RPBE predicts that Li$_{2}$TaSbO$_{6}$ in R3, #146 has a computed bandgap energy of 3.10 eV.
DFT (PBE) predicts that In$_{3}$GaPSb$_{3}$ in Pmm2, #25 (+3.6% [001] uniaxial strain) has a computed bandgap energy of 0.00 eV.
PBE+D3(BJ) gives Na$_{5}$AsF$_{2}$ in P4/mmm, #123 (pressurized to 12 GPa) a computed bandgap energy of 0.00 eV.
HSE06@PBE gives Cs2SiP2 in Ibam (-0.5% uniaxial strain along [010]) a computed bandgap energy of 2.08 eV.
GW (G₀W₀@PBE) predicts that WSSe in P$\bar{3}$m1, #164 (sheared by +3% between the [1$\bar{1}$00] and [11$\bar{2}$0] axes) has a computed bandgap energy of 1.12 eV. When WSSe (P3m1) is measured, the optical gap is 1.9 eV (film, 1 layer, 0 K, photoluminescence).
DFT (PBEsol) predicts that LiAg$_{2}$Ga in Fm$\bar{3}$m, #225 (using the LiAg$_{2}$Al cell parameters) has a computed bandgap energy of 0.00 eV.
PBE0@PBE gives h-magnesium oxide (pressurized to 16 GPa) a computed bandgap energy of 6.29 eV. In the lab, MgO (magnesia, Fm-3m) at ambient pressure shows a band gap of 7.8 eV.
GW (G₀W₀@PBEsol) predicts that GaB2N3 in Imm2 (-0.8% biaxial strain in the (001) plane) has a computed bandgap energy of 4.08 eV.